At the GGA-PBEsol level, the (111) surface of Cu2O [Pn-3m] (4.9 Å film) shows a mean distance to the nearest neighbour of 1.823 Å, a distance between the film's outermost nuclei of 3.930 Å and a shortest distance between two atoms of 1.803 Å.

According to PBE+D3(BJ), substitutional O on the F site in matlockite-type BaFCl (25% O doping) has a net spin moment of the cell of 1 μB and a largest spin moment on one atom of 0.607 μB.

At the HSE level, matlockite (PbFCl) shows a calculated band gap of 4.53 eV. In experiments on PbFCl (P4/nmm), the band gap is 5.2 eV (single crystal, reflection spectroscopy).

According to DFT-LDA, substitutional Zn on the Ga site (site 1 of 6) in Ga₆PAs₅ [#156] (1 out of 18) has a calculated widest gap near the Fermi level of 0.431 eV and a calculated gap between filled and empty levels of 0.000 eV.

According to r²SCAN, HgZn₅Se₆ [#6] has a formation energy of -0.73 eV per atom.

According to GGA-PBE, a neutral Cd vacancy (next to 3 Se and 1 Te) in Cd₄SSe₂Te [#156] (32-atom host supercell) has a mean outward shift of the defect site's first shell of neighbours of -0.190 Å and a largest shift of a host atom of 0.281 Å.

According to GGA-PBE, a (101̄0) slab of WZ AlAs (thickness t = 3.5 Å) has an ionization potential of 5.62 eV. In experiments on AlAs (F-43m), the ionisation energy is 6 eV.

According to r²SCAN, substitutional Na on the Hf site in cubic Laves phase HfW₂ (1 out of 8) has a substitution energy of 4.86 eV.